Computed values

## Ag$_2$CdGeTe$_4$ (I$\bar{4}$, tetragonal), temperature: 300
Boltzmann equation in PET-OMAD, on a structure that the potential relaxed and DFT didn't results
average lattice thermal conductivity at room temperature from the Boltzmann transport equation with a machine-learned potential: 1.21 W/(m K)
largest principal value of the lattice thermal conductivity tensor at room temperature (machine learning interatomic potential, phonon BTE): 1.22 W/(m K)
lowest principal lattice thermal conductivity (LTC) at room temperature from a phonon BTE calculation with a machine learning potential (MLP): 1.18 W/(m K)
highest-to-lowest directional ratio of lattice thermal conductivity κ$_l$ at room temperature obtained by solving the BTE with a machine learning potential (MLP): 1.03
directionally averaged lattice thermal conductivity κ$_L$ of the isotopically pure crystal at room temperature from the phonon BTE with an ML potential: 1.22 W/(m K)
mean frequency-normalised phonon linewidth at room temperature from MLIP-based Boltzmann transport: 4.12 %

## Al$_2$BeO$_4$ (Pnma, orthorhombic), temperature: 300
Boltzmann equation in PET-MAD, on a structure that the potential relaxed and DFT didn't results
average lattice thermal conductivity at room temperature from the Boltzmann transport equation with a machine-learned potential: 26.36 W/(m K)
largest principal value of the lattice thermal conductivity tensor at room temperature (machine learning interatomic potential, phonon BTE): 30.95 W/(m K)
lowest principal lattice thermal conductivity (LTC) at room temperature from a phonon BTE calculation with a machine learning potential (MLP): 19.00 W/(m K)
highest-to-lowest directional ratio of lattice thermal conductivity κ$_l$ at room temperature obtained by solving the BTE with a machine learning potential (MLP): 1.63
directionally averaged lattice thermal conductivity κ$_L$ of the isotopically pure crystal at room temperature from the phonon BTE with an ML potential: 26.38 W/(m K)
mean frequency-normalised phonon linewidth at room temperature from MLIP-based Boltzmann transport: 0.66 %
expt.: thermal conductivity = 0.23 W/(cm K) (olivine, single crystal)

## SnS (Pnma), temperature: 300
Boltzmann equation in PET-MAD, on a structure that the potential relaxed and DFT didn't results
average lattice thermal conductivity at room temperature from the Boltzmann transport equation with a machine-learned potential: 2.27 W/(m K)
largest principal value of the lattice thermal conductivity tensor at room temperature (machine learning interatomic potential, phonon BTE): 4.04 W/(m K)
lowest principal lattice thermal conductivity (LTC) at room temperature from a phonon BTE calculation with a machine learning potential (MLP): 0.961 W/(m K)
highest-to-lowest directional ratio of lattice thermal conductivity κ$_l$ at room temperature obtained by solving the BTE with a machine learning potential (MLP): 4.21
directionally averaged lattice thermal conductivity κ$_L$ of the isotopically pure crystal at room temperature from the phonon BTE with an ML potential: 2.31 W/(m K)
mean frequency-normalised phonon linewidth at room temperature from MLIP-based Boltzmann transport: 2.42 %
expt.: thermal conductivity = 1.23 W/(m K) (polycrystal, 295 K, less the electrons' part, laser flash)

## Ba$_4$O$_9$Ta$_2$ (P321, trigonal), temperature: 300
Boltzmann equation in PET-MAD, on a structure that the potential relaxed and DFT didn't results
average lattice thermal conductivity at room temperature from the Boltzmann transport equation with a machine-learned potential: 0.94 W/(m K)
largest principal value of the lattice thermal conductivity tensor at room temperature (machine learning interatomic potential, phonon BTE): 0.99 W/(m K)
lowest principal lattice thermal conductivity (LTC) at room temperature from a phonon BTE calculation with a machine learning potential (MLP): 0.91 W/(m K)
highest-to-lowest directional ratio of lattice thermal conductivity κ$_l$ at room temperature obtained by solving the BTE with a machine learning potential (MLP): 1.08
directionally averaged lattice thermal conductivity κ$_L$ of the isotopically pure crystal at room temperature from the phonon BTE with an ML potential: 0.94 W/(m K)
mean frequency-normalised phonon linewidth at room temperature from MLIP-based Boltzmann transport: 4.70 %

## HfN$_5$TaW (Cmc2$_1$, orthorhombic), temperature: 300
Boltzmann equation in PET-MAD, on a structure that the potential relaxed and DFT didn't results
average lattice thermal conductivity at room temperature from the Boltzmann transport equation with a machine-learned potential: 4.50 W/(m K)
largest principal value of the lattice thermal conductivity tensor at room temperature (machine learning interatomic potential, phonon BTE): 7.45 W/(m K)
lowest principal lattice thermal conductivity (LTC) at room temperature from a phonon BTE calculation with a machine learning potential (MLP): 2.73 W/(m K)
highest-to-lowest directional ratio of lattice thermal conductivity κ$_l$ at room temperature obtained by solving the BTE with a machine learning potential (MLP): 2.73
directionally averaged lattice thermal conductivity κ$_L$ of the isotopically pure crystal at room temperature from the phonon BTE with an ML potential: 4.50 W/(m K)
mean frequency-normalised phonon linewidth at room temperature from MLIP-based Boltzmann transport: 3.52 %

## MgGeTeO6 (P312), temperature: 300
Boltzmann equation in PET-MAD, on a structure that the potential relaxed and DFT didn't results
average lattice thermal conductivity at room temperature from the Boltzmann transport equation with a machine-learned potential: 12.38 W/(m K)
largest principal value of the lattice thermal conductivity tensor at room temperature (machine learning interatomic potential, phonon BTE): 15.23 W/(m K)
lowest principal lattice thermal conductivity (LTC) at room temperature from a phonon BTE calculation with a machine learning potential (MLP): 6.70 W/(m K)
highest-to-lowest directional ratio of lattice thermal conductivity κ$_l$ at room temperature obtained by solving the BTE with a machine learning potential (MLP): 2.27
directionally averaged lattice thermal conductivity κ$_L$ of the isotopically pure crystal at room temperature from the phonon BTE with an ML potential: 12.72 W/(m K)
mean frequency-normalised phonon linewidth at room temperature from MLIP-based Boltzmann transport: 1.23 %

## In$_2$S$_4$Te (I4/m, tetragonal), temperature: 300
Boltzmann equation in PET-MAD, on a structure that the potential relaxed and DFT didn't results
average lattice thermal conductivity at room temperature from the Boltzmann transport equation with a machine-learned potential: 4.05 W/(m K)
largest principal value of the lattice thermal conductivity tensor at room temperature (machine learning interatomic potential, phonon BTE): 4.46 W/(m K)
lowest principal lattice thermal conductivity (LTC) at room temperature from a phonon BTE calculation with a machine learning potential (MLP): 3.85 W/(m K)
highest-to-lowest directional ratio of lattice thermal conductivity κ$_l$ at room temperature obtained by solving the BTE with a machine learning potential (MLP): 1.16
directionally averaged lattice thermal conductivity κ$_L$ of the isotopically pure crystal at room temperature from the phonon BTE with an ML potential: 4.08 W/(m K)
mean frequency-normalised phonon linewidth at room temperature from MLIP-based Boltzmann transport: 2.73 %

## orthorhombic GeMgN$_2$ (Pna2$_1$, orthorhombic), temperature: 300
Boltzmann equation in PET-MAD, on a structure that the potential relaxed and DFT didn't results
average lattice thermal conductivity at room temperature from the Boltzmann transport equation with a machine-learned potential: 63.39 W/(m K)
largest principal value of the lattice thermal conductivity tensor at room temperature (machine learning interatomic potential, phonon BTE): 67.98 W/(m K)
lowest principal lattice thermal conductivity (LTC) at room temperature from a phonon BTE calculation with a machine learning potential (MLP): 60.30 W/(m K)
highest-to-lowest directional ratio of lattice thermal conductivity κ$_l$ at room temperature obtained by solving the BTE with a machine learning potential (MLP): 1.13
directionally averaged lattice thermal conductivity κ$_L$ of the isotopically pure crystal at room temperature from the phonon BTE with an ML potential: 69.69 W/(m K)
mean frequency-normalised phonon linewidth at room temperature from MLIP-based Boltzmann transport: 0.40 %

## GeS$_4$Zn$_2$ (I$\bar{4}$, tetragonal), temperature: 300
Boltzmann equation in PET-MAD, on a structure that the potential relaxed and DFT didn't results
average lattice thermal conductivity at room temperature from the Boltzmann transport equation with a machine-learned potential: 10.73 W/(m K)
largest principal value of the lattice thermal conductivity tensor at room temperature (machine learning interatomic potential, phonon BTE): 10.82 W/(m K)
lowest principal lattice thermal conductivity (LTC) at room temperature from a phonon BTE calculation with a machine learning potential (MLP): 10.54 W/(m K)
highest-to-lowest directional ratio of lattice thermal conductivity κ$_l$ at room temperature obtained by solving the BTE with a machine learning potential (MLP): 1.03
directionally averaged lattice thermal conductivity κ$_L$ of the isotopically pure crystal at room temperature from the phonon BTE with an ML potential: 11.25 W/(m K)
mean frequency-normalised phonon linewidth at room temperature from MLIP-based Boltzmann transport: 1.00 %

## AlMgN$_3$Si (Cc, monoclinic), temperature: 300
Boltzmann equation in PET-MAD, on a structure that the potential relaxed and DFT didn't results
average lattice thermal conductivity at room temperature from the Boltzmann transport equation with a machine-learned potential: 69.89 W/(m K)
largest principal value of the lattice thermal conductivity tensor at room temperature (machine learning interatomic potential, phonon BTE): 76.64 W/(m K)
lowest principal lattice thermal conductivity (LTC) at room temperature from a phonon BTE calculation with a machine learning potential (MLP): 62.66 W/(m K)
highest-to-lowest directional ratio of lattice thermal conductivity κ$_l$ at room temperature obtained by solving the BTE with a machine learning potential (MLP): 1.22
directionally averaged lattice thermal conductivity κ$_L$ of the isotopically pure crystal at room temperature from the phonon BTE with an ML potential: 72.96 W/(m K)
mean frequency-normalised phonon linewidth at room temperature from MLIP-based Boltzmann transport: 0.35 %

## Ag$_2$FeS$_4$Sn (I$\bar{4}$2m, tetragonal), temperature: 300
Boltzmann equation in PET-OMat, on a structure that the potential relaxed and DFT didn't results
average lattice thermal conductivity at room temperature from the Boltzmann transport equation with a machine-learned potential: 1.53 W/(m K)
largest principal value of the lattice thermal conductivity tensor at room temperature (machine learning interatomic potential, phonon BTE): 1.67 W/(m K)
lowest principal lattice thermal conductivity (LTC) at room temperature from a phonon BTE calculation with a machine learning potential (MLP): 1.27 W/(m K)
highest-to-lowest directional ratio of lattice thermal conductivity κ$_l$ at room temperature obtained by solving the BTE with a machine learning potential (MLP): 1.32
directionally averaged lattice thermal conductivity κ$_L$ of the isotopically pure crystal at room temperature from the phonon BTE with an ML potential: 1.54 W/(m K)
mean frequency-normalised phonon linewidth at room temperature from MLIP-based Boltzmann transport: 4.27 %

## Mg5SeS4 (I4/mmm), temperature: 300
Boltzmann equation in PET-MAD, on a structure that the potential relaxed and DFT didn't results
average lattice thermal conductivity at room temperature from the Boltzmann transport equation with a machine-learned potential: 7.46 W/(m K)
largest principal value of the lattice thermal conductivity tensor at room temperature (machine learning interatomic potential, phonon BTE): 8.18 W/(m K)
lowest principal lattice thermal conductivity (LTC) at room temperature from a phonon BTE calculation with a machine learning potential (MLP): 6.01 W/(m K)
highest-to-lowest directional ratio of lattice thermal conductivity κ$_l$ at room temperature obtained by solving the BTE with a machine learning potential (MLP): 1.36
directionally averaged lattice thermal conductivity κ$_L$ of the isotopically pure crystal at room temperature from the phonon BTE with an ML potential: 7.64 W/(m K)
mean frequency-normalised phonon linewidth at room temperature from MLIP-based Boltzmann transport: 2.27 %

## Ag$_2$BaTe$_2$ (Pnma, orthorhombic), temperature: 300
Boltzmann equation in PET-MAD, on a structure that the potential relaxed and DFT didn't results
average lattice thermal conductivity at room temperature from the Boltzmann transport equation with a machine-learned potential: 0.421 W/(m K)
largest principal value of the lattice thermal conductivity tensor at room temperature (machine learning interatomic potential, phonon BTE): 0.53 W/(m K)
lowest principal lattice thermal conductivity (LTC) at room temperature from a phonon BTE calculation with a machine learning potential (MLP): 0.36 W/(m K)
highest-to-lowest directional ratio of lattice thermal conductivity κ$_l$ at room temperature obtained by solving the BTE with a machine learning potential (MLP): 1.45
directionally averaged lattice thermal conductivity κ$_L$ of the isotopically pure crystal at room temperature from the phonon BTE with an ML potential: 0.42 W/(m K)
mean frequency-normalised phonon linewidth at room temperature from MLIP-based Boltzmann transport: 7.86 %

## ferropseudobrookite (FeO$_5$Ti$_2$), temperature: 300
Boltzmann equation in PET-OMat, on a structure that the potential relaxed and DFT didn't results
remark: without scattering by spins
average lattice thermal conductivity at room temperature from the Boltzmann transport equation with a machine-learned potential: 4.97 W/(m K)
largest principal value of the lattice thermal conductivity tensor at room temperature (machine learning interatomic potential, phonon BTE): 6.07 W/(m K)
lowest principal lattice thermal conductivity (LTC) at room temperature from a phonon BTE calculation with a machine learning potential (MLP): 4.37 W/(m K)
highest-to-lowest directional ratio of lattice thermal conductivity κ$_l$ at room temperature obtained by solving the BTE with a machine learning potential (MLP): 1.39
directionally averaged lattice thermal conductivity κ$_L$ of the isotopically pure crystal at room temperature from the phonon BTE with an ML potential: 4.98 W/(m K)
a-axis lattice thermal conductivity at room temperature (BTE, machine-learned potential): 6.07 W/(m K)

## Ga$_2$O$_3$ (C2/m, monoclinic), temperature: 300
Boltzmann equation in PET-MAD, on a structure that the potential relaxed and DFT didn't results
average lattice thermal conductivity at room temperature from the Boltzmann transport equation with a machine-learned potential: 15.93 W/(m K)
largest principal value of the lattice thermal conductivity tensor at room temperature (machine learning interatomic potential, phonon BTE): 20.61 W/(m K)
lowest principal lattice thermal conductivity (LTC) at room temperature from a phonon BTE calculation with a machine learning potential (MLP): 11.07 W/(m K)
highest-to-lowest directional ratio of lattice thermal conductivity κ$_l$ at room temperature obtained by solving the BTE with a machine learning potential (MLP): 1.86
directionally averaged lattice thermal conductivity κ$_L$ of the isotopically pure crystal at room temperature from the phonon BTE with an ML potential: 16.10 W/(m K)
mean frequency-normalised phonon linewidth at room temperature from MLIP-based Boltzmann transport: 1.41 %
expt.: Ga2O3 (β, C2/m): thermal conductivity = 0.2 W/(cm K), or 20 W/(m K)

## TeZn (F$\bar{4}$3m, cubic), temperature: 300
Boltzmann equation in PET-MAD, on a structure that the potential relaxed and DFT didn't results
average lattice thermal conductivity at room temperature from the Boltzmann transport equation with a machine-learned potential: 27.99 W/(m K)
largest principal value of the lattice thermal conductivity tensor at room temperature (machine learning interatomic potential, phonon BTE): 27.99 W/(m K)
lowest principal lattice thermal conductivity (LTC) at room temperature from a phonon BTE calculation with a machine learning potential (MLP): 27.99 W/(m K)
highest-to-lowest directional ratio of lattice thermal conductivity κ$_l$ at room temperature obtained by solving the BTE with a machine learning potential (MLP): 1.00
directionally averaged lattice thermal conductivity κ$_L$ of the isotopically pure crystal at room temperature from the phonon BTE with an ML potential: 29.33 W/(m K)
mean frequency-normalised phonon linewidth at room temperature from MLIP-based Boltzmann transport: 0.95 %
expt.: thermal conductivity = 0.18 W/(cm K) (300 K, lattice part)